We ran PBEsol on Ge₂Si₂Ti₃W [Pmmm, No. 47] and found that its bulk modulus K is 154 GPa.
We ran HISS on PbSe₃TeZn₃ [Pm, No. 6] and found that its bulk modulus K is 45 GPa.
When PdNiGa2 [P4/mmm] is calculated with PET-OMat-S (machine-learned potential), the bulk modulus K is 136 GPa.
When ordered Ge₀.₇₅Sn₀.₂₅Te [R3̄m, No. 166] is calculated with MACE-MPA-0 (machine-learned potential), the bulk modulus K is 45 GPa. As measured, Ge0.75Sn0.25Te (alloy, R3m) has a bulk modulus of 34 GPa (resonant ultrasound spectroscopy at room temperature).
We ran HSE06 on intermetallic MnPd₂Pt [P4/mmm, No. 123] and found that its bulk modulus K is 169 GPa.
We ran HSE12s on ScTiN [P-6m2] and found that its bulk modulus K is 144 GPa.
When B₂GaP₃ [P3m1, No. 156] is calculated with SevenNet-0 (machine-learned potential), the bulk modulus K is 119 GPa.
We ran LDA on K₂Li₂SSe [Imma, No. 74] and found that its bulk modulus K is 33 GPa.